First-principles data

NbGaSi(1 5 1) [Cmcm] by the study of adsorption in HSE06 (starting from r2SCAN's structures) -> E_ads(O) from HSE06 -0.811 eV
orthorhombic Ba2In2O5 by HSE -> net magnetic moment μ 0.00 Bohr magnetons per atom
Ir16Si15P [Cm] by r²SCAN -> calculated band gap 0.00 eV
MnSi15N32 [R-3] by r²SCAN (remark: the magnetic order is undecided) -> maximum magnetic moment on an individual atom 2.59 μB, magnetisation μ0M 0.10 T, FM stabilisation energy against the most favourable competing order 0.0 meV per magnetic atom
HfCuSi(2 1 0) [Pnma] by r²SCAN -> non-dissociative NH3 adsorption energy with the r2SCAN functional -1.47 eV
Cu2FeSn3S8 [R-3m] by an optimally tuned hybrid (PBE-based) -> optimally tuned αSR 20.1 %, spread of the Wannier function used for tuning 2.16 Å²
Y5ScN6(1 3 1) [C2/m] by r²SCAN -> valence band maximum below the vacuum level 3.33 eV
BaIn2F8 [C2/m] by r²SCAN -> elongation of the equilibrium crystal shape 1.12, flatness of the Wulff construction 1.07, dominant facet family's share of the equilibrium crystal shape (ECS) area 27 %, Wulff-shape surface energy Σγ_hkl A_hkl/ΣA_hkl 0.504 J/m2, E_form (5 nm NP) -3.168 eV atom⁻¹, Wulff shape sphericity Ψ 0.92
Ca11Pt4In9 [Cmmm] by r2SCAN, harmonic -> lowest optical phonon frequency ω_opt(Γ) in r2SCAN (< 0 if imaginary) -16 cm-1, ω_max(Γ) (r2SCAN, no LO-TO splitting) 223 cm-1, softest cell-doubling zone-boundary phonon in r2SCAN (imaginary frequencies given as negative) -31 cm-1, r2SCAN most negative phonon frequency (0 if no imaginary modes) -31 cm-1, ω_max (r2SCAN) 223 cm-1
Hf5ZrN6 [P63/mcm], (11-20) surface, slab: large by RPBE -> Ead of O using RPBE -2.406 eV
TeSeO4(0 1 1) [Ima2] by r²SCAN -> surface formation energy 0.35 J/m2
Fe4Ni [R-3m] by r2SCAN+rVV10 -> bulk modulus 186 GPa [observed: Fe0.8Ni0.2 (alloy, ε (hcp), P63/mmc): bulk modulus = 171.8 GPa (high-pressure phase, extrapolated to zero pressure, diamond-anvil XRD)]
Cu72AuSi23 [P-6m2] by r²SCAN -> theoretical density 8.01 g cm⁻³, energy relative to competing phases 26 meV atom⁻¹, cohesive energy (E_coh) 4.13 eV atom⁻¹, density of states at the Fermi level 0.27 per eV per atom
Cu2GaTe3(3 3 -1) [Cc] by r²SCAN -> surface formation energy 0.43 J/m2
Pm2Ni [C2/m] by r²SCAN -> theoretical density 7.42 g cm⁻³, energy relative to competing phases 7 meV atom⁻¹, density of states at the Fermi level 0.85 per eV per atom
scheelite-type SrMoO4(1 0 1) by r²SCAN -> surface formation energy 0.65 J/m2
perovskite-type TmRh3B(1 1 0) by r²SCAN -> work function 4.12 eV
Ba3Cu4As4 [C2/m] by r²SCAN -> mean atomic volume 23.7 A^3/atom
Zn2FeTi2AsP6O24 [R3] by PBE0 -> Eg^PBE0 3.91 eV
Ti47In16Sb [Cm] by r²SCAN (remark: the magnetic order is undecided) -> maximum magnetic moment on an individual atom 1.06 μB, magnetisation μ0M 0.02 T, magnitude of the spin polarization at the Fermi level 8 %
HfZrS6 [Pm] by G0W0 with spin-orbit coupling -> calculated band gap 2.24 eV
LaSc4Au5 [P4/mmm] by r2SCAN+rVV10 -> net magnetic moment μ 0.00 Bohr magnetons per atom
Ag2SnSe2S [Cmc2_1] by r2SCAN+rVV10 -> net magnetic moment μ 0.00 Bohr magnetons per atom
Zn3SeS2(1 3 -3) [Cc] by r²SCAN -> surface formation energy 0.50 J/m2
MnAl5 [R-3c] by r²SCAN -> mean E_vac for a set of vacancies 0.64 eV
AgHg2BS4 [I-4] by r2SCAN+rVV10 -> theoretical density 6.55 g cm⁻³, energy relative to competing phases 43 meV atom⁻¹, cohesive energy (E_coh) 3.17 eV atom⁻¹
Tl2HfSe3 [P2_1/m] by HSE -> calculated band gap 1.03 eV
CuCd2GaTe4 [I-42m] by HSE -> calculated Eg (direct) 1.34 eV, calculated band gap in the presence of spin-orbit coupling 1.06 eV
Bi3SbTe6 [P21/m], Te vacancy by the study of a defect in HSE06 (with r2SCAN+rVV10's lattice and size correction) -> ΔE between deepest V_Te level and nearest band edge (HSE06) 0.26 eV, HSE06 donor ionization energy 0.26 eV
Bi2MoO6 [Aea2], sulfur interstitial by r2SCAN, against HSE06's band edges -> donor ionization energy ΔED from the conduction band edge 0.98 eV, energy of the defect's acceptor level (E_VBM = 0) 2.59 eV, deepest defect level measured from the nearest band edge 0.98 eV
AgNb31N32(1 0 0) [Pm-3m] by r²SCAN -> surface formation energy 0.99 J/m2
orthorhombic KAlO2 by HSE -> mean atomic volume 14.4 A^3/atom [observed: volume = 14.35 Å³/atom (diffraction)]